Computed values

Compound & Space group & System & Theory & Remark & Result & measured \\
\hline
Gd2AgZn & P4/mmm & -2% biaxial strain in the (001) plane & GGA-PBEsol & - & unit-cell parameter a 3.514 Å; unit-cell parameter c 7.267 Å; ρ$_{calc}$ 9.027 g cm⁻³; average nearest-neighbor distance 3.061 Å; shortest Zn nearest-neighbour distance 3.044 Å; maximum distance from Zn to its first-shell neighbors 3.044 Å & - \\
tetragonal Ir2 Si2 Y1 & P4/nmm, no. 129 & - & r²SCAN & - & unit-cell parameter a 4.111 Å; unit-cell parameter c 9.830 Å; ρ$_{calc}$ 10.58 g cm⁻³; average nearest-neighbor distance 2.539 Å; shortest Si nearest-neighbour distance 2.364 Å; maximum distance from Si to its first-shell neighbors 2.423 Å & a = 4.072, c = 9.72 Å (293 K, diffraction) \\
orthorhombic Mn1 Sn6 & Cmcm, no. 63 & at p = 2 GPa & r²SCAN & - & unit-cell parameter a 8.930 Å; lattice parameter b 6.663 Å; unit-cell parameter c 11.57 Å; ρ$_{calc}$ 7.401 g cm⁻³; average nearest-neighbor distance 2.877 Å; shortest Mn nearest-neighbour distance 2.795 Å & - \\
tetragonal Co1 La1 Pd1 Sb2 & P4/nmm, no. 129 & - & r²SCAN & - & unit-cell parameter a 4.559 Å; unit-cell parameter c 10.12 Å; ρ$_{calc}$ 8.654 g cm⁻³; average nearest-neighbor distance 2.721 Å & - \\
monoclinic Ag1 Ga1 Se3 Zn1 & Cm, no. 8 & [010] axis strained uniaxially by +1% & HSE & - & unit-cell parameter a 13.60 Å; lattice parameter b 4.068 Å; unit-cell parameter c 5.917 Å; ρ$_{calc}$ 5.401 g cm⁻³; average nearest-neighbor distance 2.453 Å; shortest Se nearest-neighbour distance 2.364 Å & - \\
rhombohedral Pd3 Se5 Te1 & R3, no. 146 & - & r²SCAN & - & unit-cell parameter a 6.601 Å; unit-cell parameter c 15.17 Å; ρ$_{calc}$ 7.322 g cm⁻³; average nearest-neighbor distance 2.551 Å & - \\
rhombohedral Co1 Pd5 & R32, no. 155 & biaxially strained by -1% in the (0001) plane & GGA-PBEsol & - & unit-cell parameter a 4.646 Å; unit-cell parameter c 13.46 Å; ρ$_{calc}$ 11.71 g cm⁻³; average nearest-neighbor distance 2.676 Å; shortest Co nearest-neighbour distance 2.682 Å; maximum distance from Co to its first-shell neighbors 2.721 Å & - \\
monoclinic Ag1 Al1 Mg1 Se3 & Cm, no. 8 & [010] axis strained uniaxially by -3% & HSE & - & unit-cell parameter a 13.83 Å; lattice parameter b 3.941 Å; unit-cell parameter c 6.133 Å; ρ$_{calc}$ 4.383 g cm⁻³; average nearest-neighbor distance 2.447 Å; shortest Mg nearest-neighbour distance 2.527 Å & - \\
WPt2Se3Te3 & Cm & at 4 GPa & r²SCAN+rVV10 & - & unit-cell parameter a 19.87 Å; lattice parameter b 3.691 Å; unit-cell parameter c 5.429 Å; ρ$_{calc}$ 9.959 g cm⁻³; average nearest-neighbor distance 2.559 Å; mean distance between the tungsten site and the 8 closest atoms 2.908 Å & - \\
In6AlP5Sb2 & R3m & - & r²SCAN & - & unit-cell parameter a 4.254 Å; unit-cell parameter c 73.61 Å; ρ$_{calc}$ 4.813 g cm⁻³; average nearest-neighbor distance 2.575 Å; shortest Sb nearest-neighbour distance 2.655 Å; maximum distance from Sb to its first-shell neighbors 2.822 Å & - \\
orthorhombic Au4 Mg1 Ti1 & Cmmm, no. 65 & - & r²SCAN & - & unit-cell parameter a 4.841 Å; lattice parameter b 8.676 Å; unit-cell parameter c 4.864 Å; ρ$_{calc}$ 13.98 g cm⁻³; average nearest-neighbor distance 2.789 Å & - \\
tetragonal Cu1 O6 Sr2 W1 & I4/m, no. 87 & - & r²SCAN & - & unit-cell parameter a 5.389 Å; unit-cell parameter c 8.604 Å; ρ$_{calc}$ 6.894 g cm⁻³; average nearest-neighbor distance 2.071 Å & a = 5.429, c = 8.417 Å (powder XRD) \\
stibivanite (Sb$_2$VO$_5$) & C2/c, no. 15 & NSP calculation & r²SCAN & - & unit-cell parameter a 18.06 Å; lattice parameter b 4.830 Å; unit-cell parameter c 5.400 Å; ρ$_{calc}$ 5.300 g cm⁻³; average nearest-neighbor distance 1.893 Å & Sb2VO5 (stibivanite, C2/c): density 5.12 g/cm³; Sb2VO5 (C2/c): a = 18.03, b = 4.8, c = 5.497 Å (on the paper's own axes) \\
CoPt2Pd & P4/mmm & spins parallel & GGA-PBEsol & - & unit-cell parameter a 2.705 Å; unit-cell parameter c 7.568 Å; ρ$_{calc}$ 16.66 g cm⁻³; average nearest-neighbor distance 2.622 Å & - \\
trigonal As1 Ga3 N5 Sb3 & P3m1, no. 156 & at p = 3 GPa & r²SCAN+D3(BJ) & - & unit-cell parameter a 3.219 Å; unit-cell parameter c 21.84 Å; ρ$_{calc}$ 6.094 g cm⁻³; average nearest-neighbor distance 2.036 Å; shortest Ga nearest-neighbour distance 1.864 Å; maximum distance from Ga to its first-shell neighbors 1.878 Å & - \\
trigonal Mg2 Sn1 Y3 & P$\bar{3}$m1, no. 164 & biaxially strained by -2.4% in the (0001) plane & r²SCAN & - & unit-cell parameter a 5.193 Å; unit-cell parameter c 6.591 Å; ρ$_{calc}$ 4.683 g cm⁻³; average nearest-neighbor distance 3.160 Å; shortest Y nearest-neighbour distance 3.142 Å; maximum distance from Y to its first-shell neighbors 3.741 Å & - \\
orthorhombic Ni1 Pt1 & Pmmn, no. 59 & [001] axis strained uniaxially by -2% & GGA-PBEsol & - & unit-cell parameter a 2.674 Å; lattice parameter b 3.736 Å; unit-cell parameter c 5.145 Å; ρ$_{calc}$ 16.39 g cm⁻³; average nearest-neighbor distance 2.480 Å; shortest Pt nearest-neighbour distance 2.480 Å & - \\
tetragonal Mg1 O6 Ta2 & P4$_2$/mnm, no. 136 & biaxially strained by -4.5% in the (001) plane & HSE & - & unit-cell parameter a 4.510 Å; unit-cell parameter c 9.487 Å; ρ$_{calc}$ 8.298 g cm⁻³; average nearest-neighbor distance 1.939 Å; shortest O nearest-neighbour distance 1.927 Å; maximum distance from O to its first-shell neighbors 2.089 Å & unstrained Mg1 O6 Ta2 (trirutile, P42/mnm): a = 4.713, c = 9.187 Å \\
rhombohedral Ba1 Ca2 Ga2 Zn2 & R$\bar{3}$m, no. 166 & - & r²SCAN & - & unit-cell parameter a 4.599 Å; unit-cell parameter c 30.85 Å; ρ$_{calc}$ 4.299 g cm⁻³; average nearest-neighbor distance 2.897 Å & - \\
monoclinic Au5 Co1 & C2/m, no. 12 & - & r²SCAN & doubtful: two programs disagree under PBEsol & unit-cell parameter a 9.449 Å & - \\
hexagonal Hf6 Sb2 V1 & P$\bar{6}$2m, no. 189 & at p = 3 GPa & r²SCAN & - & unit-cell parameter a 7.619 Å; unit-cell parameter c 3.674 Å; ρ$_{calc}$ 12.28 g cm⁻³; average nearest-neighbor distance 2.806 Å; shortest Hf nearest-neighbour distance 2.608 Å; maximum distance from Hf to its first-shell neighbors 3.674 Å & - \\
YCuO3 & R-3c & - & r²SCAN & - & unit-cell parameter a 5.426 Å; unit-cell parameter c 12.52 Å; ρ$_{calc}$ 6.254 g cm⁻³; average nearest-neighbor distance 2.001 Å & - \\
tetragonal Ge1 Ni3 Pt3 Si2 & I$\bar{4}$m2, no. 119 & at p = 6 GPa & r²SCAN & - & unit-cell parameter a 3.761 Å; unit-cell parameter c 17.73 Å; ρ$_{calc}$ 11.78 g cm⁻³; average nearest-neighbor distance 2.360 Å & - \\
trigonal As6 Cu6 Hf2 Ta1 & P$\bar{3}$1m, no. 162 & biaxially strained by -3% in the (11$\bar{2}$0) plane & r²SCAN & - & unit-cell parameter a 6.632 Å; unit-cell parameter c 6.187 Å; ρ$_{calc}$ 9.365 g cm⁻³; average nearest-neighbor distance 2.429 Å; shortest As nearest-neighbour distance 2.362 Å; maximum distance from As to its first-shell neighbors 2.739 Å & - \\
tetragonal Cr1 Hf1 N1 & P4/nmm, no. 129 & [001] axis strained uniaxially by +2% & r²SCAN & - & unit-cell parameter a 3.091 Å; unit-cell parameter c 7.514 Å; ρ$_{calc}$ 11.31 g cm⁻³; average nearest-neighbor distance 2.152 Å; shortest Cr nearest-neighbour distance 2.129 Å; maximum distance from Cr to its first-shell neighbors 2.129 Å & - \\
rhombohedral Al1 H6 Lu1 & R$\bar{3}$m, no. 166 & at p = 2 GPa & HSE & - & unit-cell parameter a 6.103 Å; unit-cell parameter c 5.866 Å; ρ$_{calc}$ 5.476 g cm⁻³; average nearest-neighbor distance 1.763 Å; shortest Lu nearest-neighbour distance 2.221 Å; maximum distance from Lu to its first-shell neighbors 2.262 Å & - \\
1T-ZrTe$_2$ & P$\bar{3}$m1, no. 164 & [11$\bar{2}$0] axis strained uniaxially by +1% & r²SCAN+D3(BJ) & - & unit-cell parameter a 3.987 Å; unit-cell parameter c 6.688 Å; ρ$_{calc}$ 6.211 g cm⁻³; average nearest-neighbor distance 2.900 Å; shortest Te nearest-neighbour distance 2.900 Å; maximum distance from Te to its first-shell neighbors 2.908 Å & unstrained ZrTe2 (P-3m1): a = 3.945, c = 6.624 Å, density 6.38 g/cm³ \\
orthorhombic Co1 Hf4 Ru3 & Pmmm, no. 47 & biaxially strained by -0.5% in the (001) plane & GGA-PBEsol & - & unit-cell parameter a 3.171 Å; lattice parameter b 4.479 Å; unit-cell parameter c 9.030 Å; ρ$_{calc}$ 13.94 g cm⁻³; average nearest-neighbor distance 2.736 Å; shortest Co nearest-neighbour distance 2.724 Å & - \\
hexagonal Pt2 Si1 & P6$_3$/mmc, no. 194 & - & r²SCAN & - & unit-cell parameter a 4.037 Å; unit-cell parameter c 6.372 Å; ρ$_{calc}$ 15.45 g cm⁻³; average nearest-neighbor distance 2.495 Å & Pt2 Si1 (α, ZrH2 type, I4/mmm): density 15.196 g/cm³ (at 34 at.% Si, X-ray density) \\
Ti5TaRu6 & Cmmm & -1% biaxial strain in the (100) plane & r²SCAN & - & unit-cell parameter a 4.405 Å; lattice parameter b 12.96 Å; unit-cell parameter c 6.103 Å; ρ$_{calc}$ 9.788 g cm⁻³; average nearest-neighbor distance 2.634 Å; shortest Ru nearest-neighbour distance 2.628 Å & - \\
Ni3CuAl2 & P3m1 & - & r²SCAN & - & unit-cell parameter a 2.635 Å; unit-cell parameter c 11.78 Å; ρ$_{calc}$ 6.879 g cm⁻³; average nearest-neighbor distance 2.451 Å; shortest Ni nearest-neighbour distance 2.433 Å; maximum distance from Ni to its first-shell neighbors 2.635 Å & - \\
UCo6Ge6 & P6/mmm & +1.6% uniaxial strain along [11-20] & GGA-PBEsol & - & unit-cell parameter a 5.027 Å; unit-cell parameter c 7.785 Å; ρ$_{calc}$ 9.911 g cm⁻³; average nearest-neighbor distance 2.439 Å; shortest Co nearest-neighbour distance 2.416 Å; maximum distance from Co to its first-shell neighbors 2.658 Å & - \\